Calculations on tetragonal Hg4MgSe5 (#119) with PET-MAD-S 1.6 (machine-learned potential) yield a B_0 of 46 GPa.
Calculations on GeSe2 (P3121) with WC yield a volume per atom of 27.2 Å3/atom.
Calculations on hexagonal BiIn2 (#194) with MACE-MPA-0 (machine-learned potential) (remark: without LO-TO splitting) yield an ω_max(Γ) of 88 cm^-1.
With WC, we obtain for cubic RuScSr2O6 (#225) (in the unit cell of Ba2ScRuO6) a N(E) within ~0.2 eV of E_F of 0.290 states/eV per atom, a spin polarization near the Fermi level of 28.78 % and a largest atomic spin magnetic moment of 1.612 Bohr magnetons. Measurements on unstrained RuScSr2O6 (P21/c) find an ordered moment of 1.97 μB (for Ru, 3 K, neutron powder diffraction).